Simulation summary

Task: estimate the PBEsol+D3 result for Ga₂PBr [R3m, no. 160].
Answer: volume 25.2 Å³ per atom

Task: estimate the PBE+D3(BJ) result for Bi₂Te₂S [R3̄m, no. 166] ((0001) in-plane biaxial strain of -0.8%).
Answer: lattice constant a 4.208 Å, lattice constant c 29.58 Å, density 7.745 g/cm³, mean distance to the nearest neighbour 3.000 Å, shortest distance from Bi to its first shell of neighbours 2.982 Å and longest distance from Bi to its first shell of neighbours 3.028 Å
Experiment gives unstrained Bi2Te2S (tetradymite, R-3m) a = 4.238, c = 29.589 Å and a density of 7.4 g/cm³.

Task: estimate the PBE+D3(BJ) result for ordered BiI₀.₅Br₀.₅ [Cm, no. 8] (applied [100]–[010] shear of +4.5%).
Answer: hole mass (harmonic mean over directions) 0.542 m_e, energy relative to the unstrained cell 3.711 meV/atom and shear stress 0.702 GPa

Q: What does rVV10 give for WS₃ [Pm3̄m, no. 221]?
A: The volume is 26.1 Å³ per atom.

Q: What does DFT (PBEsol) give for Ti₂NbVO₈ [Immm, no. 71] (under biaxial strain of -2.4% in the (010) plane, other dimensions fixed)?
A: The mean distance to the nearest neighbour is 1.924 Å, the shortest distance from Ti to its first shell of neighbours is 1.920 Å and the longest distance from Ti to its first shell of neighbours is 1.951 Å.

Task: estimate the DFT (PBEsol) result for TaCo2 [Fd-3m].
Answer: density of states within about 0.2 eV of the Fermi level 1.407 states/eV per atom, spin polarisation near the Fermi level -16.84 % and largest spin moment on one atom 0.292 μB

Q: What does hybrid DFT (HSE06) give for Ga₄PN₃ [P4̄3m, no. 215]?
A: The calculated smallest direct gap is 0.723 eV.

Q: What does DFT (PBE) give for TaRe₂Mo₂P₅ [Amm2, no. 38] (P = 7.5 GPa)?
A: The longest distance from Ta to its first shell of neighbours is 2.475 Å and the change in volume is -3.135 %.

Q: What does DFT (PBEsol) give for Mn2Fe3Pd7 [Fmmm] (on the lattice of Mn2Fe3Ni7)?
A: The net magnetic moment is 1.04 μB per atom.

Q: What does PET-OMat-S (machine-learned potential) give for NiZnGa2 [P-3m1]?
A: The volume is 16.6 Å³ per atom.

Task: estimate the PET-OMat-S (machine-learned potential) result for AuCuGa₄ [Pmn2₁, no. 31] (remark: without LO-TO splitting).
Answer: highest zone-center phonon frequency 193 cm⁻¹

Task: estimate the PBE+U result for Na3Mn2PdO6 [C2/m].
Answer: volume 11.5 Å³ per atom

Q: What does DFT (PBEsol) give for ordered Hf₀.₂₅Zr₀.₇₅O₂ [C2/m, no. 12] (-4.5% [010] uniaxial strain)?
A: The energy relative to the unstrained cell is 31.94 meV/atom and the uniaxial stress, positive in tension is -18.02 GPa.

Q: What does DFT-LDA give for Co [Fm-3m] (spins alternating (111) planes)?
A: The density of states within about 0.4 eV of the Fermi level is 2.149 states/eV per atom and the largest spin moment on one atom is 0.000 μB.
Experimentally, Co (cubic close-packed (fcc), nanocrystalline, Fm-3m) has an ordered moment of 1.8 μB (film, 21.6 nm, for Co, 300 K, SQUID magnetometry).

Q: What does DFT (PBE) give for B1 ZrN (remark: without LO-TO splitting)?
A: The highest zone-center phonon frequency is 478 cm⁻¹.

Q: What does DFT-LDA give for Au₃Cu₃Sn₂ [Amm2, no. 38] (+4.5% strain along the [100] axis, no transverse cell relaxation)?
A: The density of states within about 0.2 eV of the Fermi level is 0.281 states/eV per atom.

Q: What does DFT (r2SCAN) give for Bi [Fm3̄m, no. 225] (remark: doubtful: it includes the strain energy of another functional's geometry)?
A: The energy relative to the Pm-3m structure is 228.1 meV/atom.

Q: What does DFT (r2SCAN) give for TiTaSe₂Te₂ [Pm, no. 6]?
A: The density of states within about 0.2 eV of the Fermi level is 0.504 states/eV per atom.

Task: estimate the HSE06@PBE result for Ga₂AlN₃ [R3, no. 146] ((0001) in-plane biaxial strain of +1.2%).
Answer: calculated smallest direct gap 3.515 eV
Experimentally, Ga2AlN3 (alloy, P63mc) has a band gap of 4.09 eV (film, photoluminescence peak).

Task: estimate the PBE+D3(BJ) result for rock-salt KF (+1% [001] uniaxial strain) (remark: without LO-TO splitting).
Answer: highest zone-center phonon frequency 186 cm⁻¹
In experiments on unstrained KF (Fm-3m), the highest zone-centre phonon is 185.8 cm⁻¹.

Task: estimate the PET-MAD-S 1.6 (machine-learned potential) result for PbGeSe₃ [R3m, no. 160] (remark: doubtful: it includes the strain energy of another functional's geometry).
Answer: formation energy -0.24 eV per atom

Task: estimate the DFT (PBEsol) result for hcp Er.
Answer: volume 29.8 Å³ per atom
As measured, Er (P63/mmc) has a volume of 30.64 Å³/atom (diffraction).

Q: What does DFT (r2SCAN) give for Co2PdNi2 [R-3m]?
A: The net magnetic moment is 1.11 μB per atom.

Task: estimate the DFT (PBEsol) result for TaWRu₃Co₃ [P4mm, no. 99] ((001) in-plane biaxial strain of -0.75%).
Answer: calculated band gap 0.00 eV

Q: What does DFT (PBE) give for Ba₂ZrTiSe₆ [Pmm2, no. 25] (remark: doubtful: the k-mesh, or the interpolation on it, may be too coarse)?
A: The density of states within about 0.2 eV of the Fermi level is 0.108 states/eV per atom.

Q: What does DFT-LDA give for ZrWSn2S8 [C2/m]?
A: The calculated band gap is 0.00 eV.

Q: What does DFT (PBE) give for BaCd₂P₂ [P3̄m1, no. 164] ((0001) in-plane biaxial strain of +0.8%)?
A: The strain normal to the (0001) plane is -0.512 %.

Task: estimate the DFT (PBE) result for CaSnPbCl₆ [P312, no. 149] ((0001) in-plane biaxial strain of +2.4%).
Answer: hole mass (harmonic mean over directions) 0.836 m_e

Task: estimate the GW (G₀W₀@PBE) result for InS [C2/m, no. 12].
Answer: calculated band gap 1.36 eV
In experiments on InS (orthorhombic, Pnnm), the band gap is 2.07 eV (4.2 K).

Task: estimate the DFT (r2SCAN) result for Mn₄InFeO₇ [P6₃/mmc, no. 194].
Answer: net magnetic moment 0.00 μB per atom

Q: What does DFT (PBEsol) give for FeCoB [Ima2, no. 46] ((001) in-plane biaxial strain of +3%)?
A: The net magnetic moment is 0.99 μB per atom.

Q: What does DFT (PBE) give for Ca₃Mg [Fm3̄m, no. 225]?
A: The lowest optical phonon at the zone centre (negative if imaginary) is 116.4 cm⁻¹.